Simulation summary

compound  symmetry  case  functional  remark  result  observed
TiO2 (anatase, 8 f.u.) with Ti partially replaced by 2 Ga and 2 Ta  -  lowest in energy of the arrangements tried, relaxed to σ_ij = 0, C2/m space group, indexed on the ideal anatase cell with a ≤ b  DFT (LDA)  not checked against measurements  lattice parameter a 3.741 angstrom; b 3.768 angstrom; c lattice parameter 9.764 angstrom; formula-unit volume 34.40 Å^3; maximum deviation of the cell angles from 90° 0.2 degrees  -
rutile TiO2 supercell (8 formula units) with 1 Be and 2 Ta substituting for Ti atoms  -  lowest-energy configuration found, relaxed to zero stress, space group Cm, parent rutile axes with a ≤ b  DFT (PBEsol)  not checked against measurements; the rutile cell is partly reconstructed  lattice parameter a 4.618 angstrom; b 4.739 angstrom; c lattice parameter 2.935 angstrom; formula-unit volume 32.12 Å^3; maximum deviation of the cell angles from 90° 0.1 degrees  -
Zn-Mo co-doped wurtzite AlN with 25% Zn and 8.33% Mo on the cation sites  -  stress-free, Al32Zn12Mo4N48 SQS supercell, one configuration  hybrid DFT (HSE06)  not checked against measurements  lattice parameter a 3.178 angstrom; c-axis lattice constant 5.078 angstrom  -
wurtzite GaN with 33.3% Sc on the cation sublattice  -  (0001) film, ε_xx = ε_yy = 0%, single SQS cell (Ga32Sc16N48)  DFT (PBEsol)  not checked against measurements  lattice parameter a 3.299 angstrom; c-axis lattice constant 5.192 angstrom  -
w-ZnO with 4.17% Se on the anion sublattice  -  Zn48O46Se2 supercell, cell shape and volume relaxed to zero stress  DFT (PBEsol)  not checked against measurements  lattice parameter a 3.257 angstrom; c-axis lattice constant 5.260 angstrom  -
rutile-phase TiO2  -  (101) film at +3% biaxial strain, space group P1, the ideal rutile cell's axes  DFT (LDA)  not checked against measurements  lattice parameter a 4.629 angstrom; b 4.688 angstrom; c lattice parameter 2.902 angstrom; formula-unit volume 31.45 Å^3; maximum deviation of the cell angles from 90° 2.5 degrees  -
wurtzite AlN with In on 16.7% of the cation sites  -  (0001) film at -2% biaxial strain, one quasi-random Al40In8N48 cell  r2SCAN+rVV10  not checked against measurements  lattice parameter a 3.109 angstrom; c-axis lattice constant 5.159 angstrom  -
boron-doped ZrO2 in the polar Pca2_1 phase, B on 12.5% of cation sites with compensating V_O on 3.12% of O sites  -  stress-free, Zr28B4O62 SQS supercell, one configuration  r2SCAN+rVV10  not checked against measurements; the polar phase is strongly distorted  lattice parameter a 5.248 angstrom; lattice parameter b 5.117 angstrom; c-axis lattice constant 5.028 angstrom  -
Y-substituted AlN in the rocksalt structure (Y cation-site fraction 41.7%)  -  stress-free, Al28Y20N48 SQS supercell, one configuration  r2SCAN+rVV10  not checked against measurements  lattice parameter a 4.537 angstrom  -
AlN with dual cation substitution by Zn (8.33%) and Zr (8.33%) in the layered-hexagonal (h-BN-type) phase, layers held planar  -  stress-free, Al40Zn4Zr4N48 SQS supercell, one configuration  r2SCAN+rVV10  not checked against measurements  lattice parameter a 3.337 angstrom; c-axis lattice constant 4.267 angstrom  -
random zinc-blende Ga0.75Al0.25Sb alloy  -  -  DFT (r2SCAN)  -  lattice parameter a 6.145 angstrom; mean Al-Sb bond length 2.670 angstrom; mean Ga-Sb bond length 2.658 angstrom  -
wurtzite AlN with 8.33% Lu on the cation sublattice  -  (0001) film, ε_xx = ε_yy = -2%, single SQS cell (Al44Lu4N48)  r2SCAN+rVV10  not checked against measurements  lattice parameter a 3.093 angstrom; c-axis lattice constant 5.078 angstrom  -
Zn-Ge co-doped wurtzite AlN with 16.7% Zn and 16.7% Ge on the cation sites  -  stress-free, Al32Zn8Ge8N48 SQS supercell, one configuration  r2SCAN+rVV10  not checked against measurements  lattice parameter a 3.129 angstrom; c-axis lattice constant 5.058 angstrom  -
rock salt GaN with Be on 4.17% of the cation sites and O on 4.17% of the anion sites  -  stress-free, one quasi-random Ga46Be2N46O2 cell  DFT (LDA)  not checked against measurements  lattice parameter a 4.179 angstrom  -
random diamond-cubic Si0.667Ge0.333 alloy  -  -  DFT (r2SCAN)  -  lattice parameter a 5.514 angstrom; average Ge-Ge nearest-neighbor distance 2.441 angstrom; mean Ge-Si bond length 2.400 angstrom; average Si-Si nearest-neighbor distance 2.363 angstrom  -
rutile TiO2 supercell (16 formula units) with 1 Ca and 2 Ta substituting for Ti atoms  -  most stable ordering identified (P1), optimized at zero stress, undistorted rutile axes labeled so that a ≤ b  r2SCAN+rVV10  not checked against measurements; the rutile cell can't hold a distortion that may lower it  lattice parameter a 4.633 angstrom; b 4.633 angstrom; c lattice parameter 3.003 angstrom; formula-unit volume 32.23 Å^3; maximum deviation of the cell angles from 90° 0.3 degrees  -
Be-Ge co-doped wurtzite AlN with 25% Be and 25% Ge on the cation sites  -  stress-free, Al24Be12Ge12N48 SQS supercell, one configuration  DFT (PBEsol)  not checked against measurements  lattice parameter a 3.049 angstrom; c-axis lattice constant 4.925 angstrom  -
zinc blende Ga0.75Sc0.25N doped with 8.33% In on the cation sites  -  stress-free, Ga32Sc12In4N48 SQS supercell, one configuration  r2SCAN+rVV10  not checked against measurements  lattice parameter a 4.623 angstrom  -
scandium-doped Hf0.5Zr0.5O2 in the polar Pca2_1 phase, Sc on 6.25% of cation sites with compensating V_O on 1.56% of O sites  -  (111) film, ε_xx = ε_yy = +3%, single SQS cell (Hf15Zr15Sc2O63)  r2SCAN+rVV10  not checked against measurements  lattice parameter a 5.307 angstrom; lattice parameter b 5.101 angstrom; c-axis lattice constant 5.124 angstrom  -
AlN  P63mc  wurtzite structure, under a constant hydrostatic tension of 2 GPa  RPBE  -  lattice parameter a 3.157 angstrom; c lattice constant 5.065 angstrom  -
fluorite-type lanthanum dihydride  Fm-3m  -  RPBE  -  lattice parameter a 5.708 angstrom  a = 5.666 Å (fluorite, 298 K)
Ruddlesden-Popper-type Ba2HfO4  -  film with +2% equibiaxial strain in the (001) plane, P42/ncm symmetry, Ruddlesden-Popper prototype cell axes, a ≤ b  DFT (LDA)  not checked against measurements; functionals give different space groups  lattice parameter a 4.197 angstrom; b 4.197 angstrom; c lattice parameter 13.038 angstrom; formula-unit volume 114.85 Å^3; mean bridging-anion bond angle between neighbouring octahedra 176.8 degrees  -
Zr-substituted perovskite SrTiO3 (1 Zr on Ti sites per 4 formula units)  -  (110) film, -2% epitaxial strain, P1 structure, pseudocubic cell with a ≤ b  r2SCAN+rVV10  not checked against measurements; for one orientation of the dopants  lattice parameter a 3.939 angstrom; b 3.950 angstrom; c lattice parameter 3.874 angstrom; formula-unit volume 60.23 Å^3; mean bridging-anion bond angle between neighbouring octahedra 165.0 degrees; maximum deviation of the cell angles from 90° 2.0 degrees  -
perovskite modification of SrTiO3  -  (110) film at +2% biaxial strain, space group Cc, pseudocubic axes a ≤ b  r2SCAN+rVV10  not checked against measurements  lattice parameter a 3.916 angstrom; b 3.916 angstrom; c lattice parameter 3.975 angstrom; formula-unit volume 60.92 Å^3; mean bridging-anion bond angle between neighbouring octahedra 171.2 degrees; maximum deviation of the cell angles from 90° 1.8 degrees  -
rutile-structured TiO2 with Ta-for-Ti and N-for-O substitutions (1 and 1, respectively, per 16-f.u. supercell)  -  lowest-energy configuration found, relaxed to zero stress, space group Cm, parent rutile axes with a ≤ b  DFT (LDA)  not checked against measurements  lattice parameter a 4.566 angstrom; b 4.566 angstrom; c lattice parameter 2.933 angstrom; formula-unit volume 30.57 Å^3; maximum deviation of the cell angles from 90° 0.1 degrees  -
rutile TiO2 supercell (8 formula units) containing 2 interstitial Li plus 2 La substituting for Ti  -  lowest arrangement found, stress-free, space group Ima2, the ideal rutile cell's axes a ≤ b  DFT (PBEsol)  not checked against measurements  lattice parameter a 4.883 angstrom; b 4.883 angstrom; c lattice parameter 3.303 angstrom; formula-unit volume 38.93 Å^3; maximum deviation of the cell angles from 90° 8.6 degrees  -
layered hexagonal (held flat) Al0.83Sc0.17N with Lu on 16.7% of the cation sites  -  stress-free, one quasi-random Al32Sc8Lu8N48 cell  DFT (PBEsol)  not checked against measurements  lattice parameter a 3.461 angstrom; c-axis lattice constant 4.354 angstrom  -
Ca+Zr co-substituted rocksalt AlN (cation-site fractions: 12.5% Ca, 12.5% Zr)  -  stress-free, Al36Ca6Zr6N48 SQS supercell, one configuration  r2SCAN+rVV10  not checked against measurements  lattice parameter a 4.251 angstrom  -
zinc-blende-type ZnO alloyed with Li and Sc at cation fractions of 25% and 25%, respectively  -  stress-free, Zn24Li12Sc12O48 SQS supercell, one configuration  DFT (PBEsol)  not checked against measurements  lattice parameter a 4.577 angstrom  -
cubic (zinc blende) GaN with 8.33% cation substitution by Mg and 8.33% anion substitution by O  -  stress-free, Ga44Mg4N44O4 SQS supercell, one configuration  DFT (LDA)  not checked against measurements  lattice parameter a 4.468 angstrom  -
zinc blende GaN doped with 8.33% Dy on the cation sites  -  stress-free, Ga44Dy4N48 SQS supercell, one configuration  r2SCAN+rVV10  not checked against measurements  lattice parameter a 4.552 angstrom  -
orthorhombic RuSb  Pnma  -  DFT (PBEsol)  -  lattice parameter a 5.8366 angstrom; b 3.8247 angstrom; c lattice constant 6.5008 angstrom  a = 5.961, b = 3.702, c = 6.58 Å (diffraction, on the paper's own axes)